Computed values

compound, space group, case, theory, remark, result, lab value
AlCu₂BSe₄, "I4̄, #82", -, DFT-PBEsol, -, computed E_gap 1.39 eV, -
SrCa2O3, Immm, -, DD-r2SCANH, -, computed E_gap 5.45 eV, -
CoPt, P4/nmm, on the lattice of RuPt, DFT-r2SCAN, without LO-TO splitting, maximum zone-center phonon frequency (no LO-TO splitting) 204 cm-1, -
Bi₃GaZr₂, "P4̄m2, #115", -, DFT-r2SCAN, -, volume per atom 24.5 Å3/atom, -
In₂AsN, "P4/mmm, #123", -, r2SCAN+SOC, -, volume per atom 18.1 Å3/atom, -
VScO₄, "Cmcm, #63", -, DFT-HSE06, -, bulk modulus 93 GPa, "VScO4 (zircon, I41/amd): bulk modulus = 178 GPa (300 K, high-pressure powder XRD)"
PdTiZr, "P4/nmm, #129", -, EAM (force field), doubtful: it relaxed to a cell whose proportions differ from the given one's by over 8%, lowest zone-center optical phonon frequency (negative if imaginary) 87.73 cm-1, -
In₅N₂AsSb₂, "Cm, #8", -, DFT-r2SCAN, -, volume per atom 24.5 Å3/atom, -
CuNi₂Y₃, "P4/mmm, #123", -, PET-OMat-S (machine-learned potential), -, bulk modulus 80 GPa, -
ZnZrIrNi, F-43m, on the lattice of MgZrIrNi, SevenNet-l3i5 (machine-learned potential), -, lowest zone-center optical phonon frequency (negative if imaginary) 55.71 cm-1, -
BeCdGeS2O2, C2, -, MACE-MPA-0+D3(BJ) (machine-learned potential), -, polycrystalline transverse sound velocity 2.770 km/s; Debye temperature from elastic constants 369.1 K, -
Nb₈TiHf, "Cmmm, #65", -, PET-MAD-S 1.6 (machine-learned potential), -, volume per atom 18.5 Å3/atom, -
Zn₃CdSe₄, "R3m, #160", -, DFT-r2SCAN, doubtful, lattice thermal conductivity in the c direction at 300 K 5.019 W/mK, -
Zn2SSe, P3m1, -, SG4, -, computed minimum vertical band gap 1.507 eV, -
A15 HgTi₃, -, -, DFT-HSE06, -, computed E_gap 0.00 eV, -
stannite-type HgCu₂GeTe₄, -, -, DFT-PBEsol, without LO-TO splitting, maximum zone-center phonon frequency (no LO-TO splitting) 220 cm-1, -
AlLa₃O, "Pm3̄m, #221", -, MACE-MPA-0 (machine-learned potential), -, ΔH_f -1.41 eV/atom, -
Ir2Cu2Rh, C2/m, -, DFT-HSE06, without LO-TO splitting, maximum zone-center phonon frequency (no LO-TO splitting) 256 cm-1, -
L12 Au₃Pd, "Pm3̄m, #221", -, DFT-PBEsol, -, ΔH_f -0.07 eV/atom, "Au3Pd (alloy, Fm-3m): formation enthalpy = -32 kJ/mol (298 K, direct reaction calorimetry)"
Ba4SbBiO, I4mm, -, DFT-HSE06, -, computed minimum vertical band gap 1.142 eV; directionally averaged hole effective mass (harmonic mean) 0.267 m_e; modulus of rigidity (Hill average) 20.03 GPa; VRH Young's modulus 49.86 GPa; C11 63.25 GPa; C12 21.65 GPa, -
Al₂SeSCl₂, "P1̄, #2", -, rVV10, -, volume per atom 25.1 Å3/atom, -
Cd₂MgSe₃, "P3̄m1, #164", -, LAK, -, computed minimum vertical band gap 1.565 eV, -
Rh₂TiHfBa₂As₄, "C222, #21", -, DFT-HSE06, -, volume per atom 22.7 Å3/atom, -
SnTiMg₂, "P4/mmm, #123", -, MACE-MPA-0 (machine-learned potential), -, modulus of rigidity (Hill average) 40.35 GPa; VRH Young's modulus 100.2 GPa; C11 105.4 GPa; C12 49.63 GPa; C13 44.10 GPa; C33 96.40 GPa, -
D019 Co₃W, "P6₃/mmc, #194", -1.5% biaxial strain parallel to (101̄0), DFT-r2SCAN, -, unit cell dimension c 4.047 Å; density 13.44 g/cm^3; avg. NN distance r_NN 2.455 Å; shortest W–X distance (X in the first shell) 2.489 Å; maximum first-shell bond length around tungsten 2.539 Å; lattice strain perpendicular to the (101̄0) planes 1.095 %, "unstrained Co3W (P63/mmc): a = 5.12, c = 4.116 Å (quoted from experiment)"
PdPtHfY, "F4̄3m, #216", -, DFT-HSE06, -, computed E_gap 0.00 eV, -
NbZrGe₂Sb₂, "P4mm, #99", -, rSCAN, -, "near-Fermi-level density of states (DOS, window half-width ≈ 0.2 eV) 0.269 states/eV per atom", -
Zr₃Lu, "Pmm2, #25", -, rMS-RPBEl, -, ΔH_f 0.02 eV/atom, -
LuO₂, "Immm, #71", -, mTASK, -, computed E_gap 4.84 eV, -
AlKCs₂Cl₆, "Fm3̄m, #225", -, DFT-PBEsol, -, Poisson's ratio (Voigt–Reuss–Hill average) 0.297; longitudinal sound speed in the polycrystalline material 3.330 km/s; polycrystalline transverse sound velocity 1.790 km/s; Debye temperature from elastic constants 192.8 K, -
orthorhombic AgCNS, "Pnnm, #58", -, TM, doubtful: it relaxed to a cell whose proportions differ from the given one's by over 8%, volume per atom 18.2 Å3/atom, volume = 20.16 Å³/atom (diffraction)
Nb₃CN₂, "Amm2, #38", -, optB88-vdW, -, "near-Fermi-level density of states (DOS, window half-width ≈ 0.2 eV) 0.263 states/eV per atom", -